Calculated properties

ReW<sub>2</sub>O<sub>9</sub> (#164), ε_[11-20] = -3%, uniaxial
functional: DFT-PBE
mean density of states in a window of roughly ±0.4 eV centred on E<sub>F</sub>: 0.140 states/eV per atom
strain energy E<sub>s</sub>: 8.747 meV atom⁻¹
σ<sub>uniaxial</sub> (tensile > 0): -6.643 GPa

Ag<sub>2</sub>TaNbO<sub>6</sub> (#146)
functional: SevenNet-0 (machine-learned potential)
elastic tensor component C<sub>44</sub>: 14.68 GPa
Poisson's ratio (Voigt–Reuss–Hill average): 0.426
longitudinal sound speed in the polycrystalline material: 4.416 km/s
speed of sound (shear waves, polycrystal): 1.582 km/s
Debye temperature from elastic wave velocities: 229.3 K

tetragonal perovskite BTO, under 2 GPa
functional: DFT-PBEsol
remark: without LO-TO splitting
highest optical phonon frequency at Γ: 515 1/cm
experiment: BaTiO3 (P4mm) at ambient pressure: highest zone-centre phonon = 515 cm⁻¹ (single crystal, Raman)

TiNb<sub>2</sub>TaO<sub>8</sub> (#6), under biaxial strain of +2.4% in the (010) plane
functional: SevenNet-0 (machine-learned potential)
cell volume per atom: 12.2 Å³ per atom

InI (Cmcm), +0.8% uniaxial strain along [010]
functional: rev-vdW-DF2
m<sub>e</sub>*: 0.23 m₀

Sr<sub>2</sub>ZrSnO<sub>6</sub> (#87), under biaxial strain of -1% in the (110) plane
functional: DFT-PBEsol
remark: doubtful
m<sub>e</sub>*: 0.53 m₀

C<sub>3</sub>Si<sub>2</sub> (#160)
functional: MACE-MPA-0 (machine-learned potential)
frequency of the lowest Γ-point optical mode (negative values denote imaginary frequencies): 140.4 1/cm

ordered AlP<sub>0.5</sub>As<sub>0.5</sub> (#115), +4.5% shear deformation between [100] and [001]
functional: DFT-PBE
remark: without LO-TO splitting
highest optical phonon frequency at Γ: 408 1/cm

YAg<sub>2</sub>B<sub>2</sub>C (#139)
functional: DFT-PBE
ΔH<sub>f</sub>: -0.09 eV per atom

B1 indium phosphide
functional: DFT (LDA)
mean density of states in a window of roughly ±0.2 eV centred on E<sub>F</sub>: 0.536 states/eV per atom
⟨v<sub>F</sub>⟩: 7.659 10⁵ m/s
modulus of rigidity (Hill average): 41.78 GPa
VRH-averaged elastic modulus E: 108.2 GPa
energy difference ΔE with respect to the zincblende phase: 171.2 meV atom⁻¹
experiment: InP (F-43m): shear modulus = 33 GPa; InP (zincblende, F-43m): Young's modulus = 92 GPa (single crystal, 300 K, any direction within (111) plane, derived from measured elastic constants, ultrasound velocity)

LaAuAl (#194)
functional: SevenNet-l3i5 (machine-learned potential)
ΔH<sub>f</sub>: -0.73 eV per atom

GaAl<sub>2</sub>P<sub>3</sub> (#156), under biaxial strain of -0.8% in the (0001) plane
functional: DFT (LDA)
remark: without LO-TO splitting
highest optical phonon frequency at Γ: 451 1/cm

Be2TaVC2 (P-6m2)
functional: DFT-PBEsol
cell volume per atom: 8.5 Å³ per atom

K<sub>2</sub>W<sub>3</sub>O<sub>9</sub> (#164), ε_[11-20] = -1%, uniaxial
functional: MACE-MPA-0 (machine-learned potential)
strain energy E<sub>s</sub>: 0.811 meV atom⁻¹
σ<sub>uniaxial</sub> (tensile > 0): -1.945 GPa

Te3O4 (Pmmm)
functional: PBE+D3(BJ)
cell volume per atom: 21.6 Å³ per atom

BaSrTi<sub>2</sub>O<sub>6</sub> (BST50) (#38), ε_[001] = -0.75%, uniaxial
functional: DFT-PBE
cell volume per atom: 12.9 Å³ per atom